DFT results

[HSE06+D3] scheelite-type potassium periodate: electronic part of the relative permittivity (ε_el) = 2.56
[HSEsol] L12 ZrRh₃ [Pm3̄m, no. 221]: elastic stiffness constant C33 = 401 GPa, elastic stiffness constant C44 = 174 GPa, elastic stiffness constant C66 = 174 GPa
[HSE06+D3] 2H-MoSe2 [P63/mmc]: E_f = -0.76 eV per atom; vs experiment: formation enthalpy = -234.4 kJ/mol (298 K, fluorine combustion calorimetry)
[PBEsol] Rb₂AgVS₄ [Fddd, no. 70]: volume = 27.3 Å³ per atom; vs experiment: volume = 28.16 Å³/atom (diffraction)
[r²SCAN+rVV10] matlockite-type lead fluorobromide: E_f = -1.88 eV per atom
[BEEF-vdW] Bi₂ZnB₂O₇ (bismuth zinc oxyborate) [Pba2, no. 32]: elastic stiffness constant C33 = 159 GPa, elastic stiffness constant C44 = 50.8 GPa, elastic stiffness constant C66 = 44.7 GPa
[r²SCAN+D4] BiSeI (bismuth selenoiodide) [Pnma, no. 62]: E_f = -0.49 eV per atom; vs experiment: formation enthalpy = -27.2 kcal/mol, or -0.393 eV/atom (vapour pressure measurement)
[HSE06+D3] alpha-manganese molybdate (remark: D3 may have made this false): volume = 14.0 Å³ per atom; vs experiment: volume = 14.23 Å³/atom (diffraction)
[rVV10] alpha-magnesium bismuthide: a = 4.728 angstrom, lattice constant c = 7.497 angstrom; vs experiment: a = 4.666, c = 7.401 Å (D5_2 (La2O3 type))
[PBE] rutile SnO2 [P42/mnm]: elastic stiffness constant C33 = 377 GPa, elastic stiffness constant C44 = 84.6 GPa, elastic stiffness constant C66 = 178 GPa; vs experiment: C33 = 449.6 GPa (cassiterite (rutile structure), 298 K), C44 = 103.7 GPa (single crystal), C66 = 207 GPa (single crystal, ultrasonic pulse superposition)
[PBE+D3] L12 FeNi₃: elastic stiffness constant C33 = 302 GPa, elastic stiffness constant C44 = 147 GPa, elastic stiffness constant C66 = 147 GPa; vs experiment: C44 = 124 GPa (298 K)
[HSE06] B2 YCu: volume = 21.3 Å³ per atom
[OFR2] Pt (platinum) [Fm3̄m, no. 225]: a = 3.923 angstrom; vs experiment: a = 3.92 Å (cubic)
[r²SCAN0] β-magnesium molybdate: computed band gap E_g = 6.46 eV; vs experiment: optical gap = 4.97 eV (the energy at which the edge's Urbach tails converge, from 100 to 500 K, by optical absorption, on a single crystal)
[PBEsol] cubic nickel disulfide: volume = 14.0 Å³ per atom; vs experiment: volume = 15.32 Å³/atom (295 K, diffraction)
[r²SCANh] PbVO₂(SeO₃)F [Pbca, no. 61]: computed minimum direct band gap = 3.86 eV